optB88-vdW gives rutile GeO2 (P42/mnm) an energy of formation of -1.80 eV per atom. Experimentally, it has a formation enthalpy of -580 kJ/mol, or -2 eV/atom (α, tetragonal). DFT (PBE) predicts that zinc-blende GaP (F-43m) has a lattice constant a of 5.508 Å. In experiments on it, a = 5.451 Å (zincblende, 300 K). HSEsol gives cubic germanium telluride (remark: of the electrons alone, at long wavelengths) a refractive index of 8.65 and a birefringence of 0.000. Measurements on GeTe (distorted rock-salt, R3m) find a refractive index of 6 (electronic part, low-frequency (long-wavelength) limit). DFT (PBE) predicts that rocksalt cesium hydride (Fm-3m) has an energy of formation of -0.16 eV per atom. When CsH (Fm-3m) is measured, the formation enthalpy is -54.18 kJ/mol (298 K). r2SCAN+D4 gives titanium trisulfide (P2₁/m) (remark: the highest of several in any direction) a LO phonon at Γ of 573 cm⁻¹. G0W0 from r2SCAN, plus r2SCAN's shift by spin-orbit coupling predicts that chalcopyrite ZnGeP2 (I-42d) (on the r2SCAN structure) has a computed least direct gap of 2.09 eV. In the lab, ZnGeP2 (I-42d) shows a smallest direct gap of 2.34 eV (300 K, reflectance spectra). r2SCAN meta-GGA gives tarapacaite (potassium chromate) (r2SCAN+rVV10 optimized structure) an electronic permittivity of 2.75. DD-RSH-CAM with spin-orbit coupling predicts that LuCd₄O(BO₃)₃ (Cm) (r2SCAN-optimized structure) has a computed band gap of 5.30 eV. HSE06 hybrid DFT gives BaV₂O₅(SeO₃) (Pnma) a lattice constant a of 14.195 Å, a lattice constant b of 5.347 Å and a lattice constant c of 9.151 Å. In the lab, it shows a = 13.929, b = 5.379, c = 8.985 Å (296 K, diffraction, on the paper's own axes). optB86b-vdW gives KInS₂ (C2/c) a volume of 27.9 Å³ per atom. Measurements on KInS2 (C2/c) find a volume of 27.91 Å³/atom (diffraction). HSE06+D3 predicts that layered perovskite distrontium ruthenate (I4/mmm) has an isotropic shear modulus of 82.2 GPa, an isotropic Young's modulus of 210 GPa, an isotropic Poisson's ratio of 0.275, an elastic constant C11 of 331 GPa, an elastic constant C12 of 79.1 GPa and an elastic constant C13 of 74.9 GPa. Measurements on Sr2RuO4 (I4/mmm) find a shear modulus of 66.8 GPa (a Voigt average, at room temperature, from the elastic constants, on a single crystal), a C11 of 232 GPa (single crystal, 300 K, resonant ultrasound spectroscopy), a C12 of 106 GPa (single crystal, 300 K, resonant ultrasound spectroscopy) and a C13 of 71 GPa (300 K, resonant ultrasound spectroscopy). B3LYP gives LaB4 (P4/mbm) an energy of formation of -0.57 eV per atom. PBE+D3 predicts that half-Heusler TiPtSn (F-43m) has a lattice constant a of 6.162 Å. As measured, it has a = 6.16 Å (diffraction). BLYP predicts that LuNiC₂ (Amm2) has a volume of 12.2 Å³ per atom. HSEsol predicts that vacancy-ordered double perovskite rubidium hexabromostannate has a computed least direct gap of 2.37 eV. optB88-vdW gives thorium dioxide (Fm-3m) a computed least direct gap of 4.52 eV. In experiments on it, the optical gap is 6.0 eV (approximate value). revPBE gives potassium thioantimonate (Cmc2₁) a highest phonon at Γ with LO-TO splitting of 369 cm⁻¹. BLYP gives L12 FePt₃ (Pm-3m) an energy of formation of -0.21 eV per atom. In the lab, it shows a formation enthalpy of -82.78 kJ/mol (high-temperature direct synthesis calorimetry). rVV10 predicts that zircon-type terbium vanadate has an elastic constant C33 of 300 GPa, an elastic constant C44 of 44.3 GPa and an elastic constant C66 of 15.7 GPa. Measurements on TbVO4 (I41/amd) find a C66 of 13.1 GPa. DFT (PBE) predicts that Tl₂TeBr₆ (P4/mnc) has a lattice constant a of 7.590 Å and a lattice constant c of 11.299 Å. Experimentally, it has a = 7.468, c = 10.682 Å (diffraction). r2SCAN0 predicts that Ag₂PdO₂ (Immm) (r2SCAN-optimized structure) has a computed band gap of 2.07 eV. HSE06 hybrid DFT predicts that fersmite (calcium metaniobate) has a static permittivity of 19.2. Experiment gives it a static permittivity of 22.8 (298 K, component 11, at 5-500 kHz). RPBE gives LuCo₃ (R-3m) a net moment of 0.95 μB per atom. LC-ωPBE gives InPS₄ (I-4) (r2SCAN-optimized structure) a computed band gap of 8.63 eV. When InPS4 (I-4) is measured, the band gap is 3.44 eV. PBE0 predicts that B20 iron monosilicide (remark: in its own antiferromagnetic order) has a net moment of 0.00 μB per atom. When FeSi (phase not stated) is measured, the saturation moment per atom is 0.1 μB (5 K, disordered alloy, per Fe atom, magnetisation measurements). r2SCAN0 predicts that cubic gallium antimonide has an isotropic shear modulus of 39.2 GPa, an isotropic Young's modulus of 96.3 GPa, an isotropic Poisson's ratio of 0.229, an elastic constant C11 of 95.7 GPa, an elastic constant C12 of 40.8 GPa and an elastic constant C13 of 40.8 GPa. Experiment gives it a shear modulus of 34.2 GPa (isotropic average of measured elastic constants), a Young's modulus of 85 GPa (polycrystal, 298 K), a Poisson's ratio of 0.3 (sphalerite), a C11 of 88.5 GPa (cubic, 298 K) and a C12 of 40 GPa. BEEF-vdW predicts that Ti₂GaN (P6₃/mmc) has an isotropic shear modulus of 109 GPa, an isotropic Young's modulus of 265 GPa, an isotropic Poisson's ratio of 0.215, an elastic constant C11 of 295 GPa, an elastic constant C12 of 74.5 GPa and an elastic constant C13 of 96.0 GPa. DFT-LDA gives NaGe₃P₃ (Pmc2₁) a volume of 21.4 Å³ per atom. In the lab, it shows a volume of 22.51 Å³/atom (93 K, diffraction). BLYP predicts that NaB₁₅ (Imma) has an energy of formation of -0.10 eV per atom. LAK predicts that CsCl-type GdRh has an energy of formation of -0.78 eV per atom. As measured, it has a formation enthalpy of -140 kJ/mol (298 K, high temperature calorimetry). AM05 predicts that sursassite Mn₂Al₃Si₃O₁₁(OH)₃ has a lattice constant a of 8.679 Å, a lattice constant b of 5.763 Å, a lattice constant c of 9.664 Å and a cell angle β of 109.42 degrees. optB86b-vdW predicts that Cs₂Hg₃I₈ (Cm) has a lattice constant a of 7.372 Å, a lattice constant b of 21.878 Å, a lattice constant c of 7.648 Å and a cell angle β of 110.56 degrees.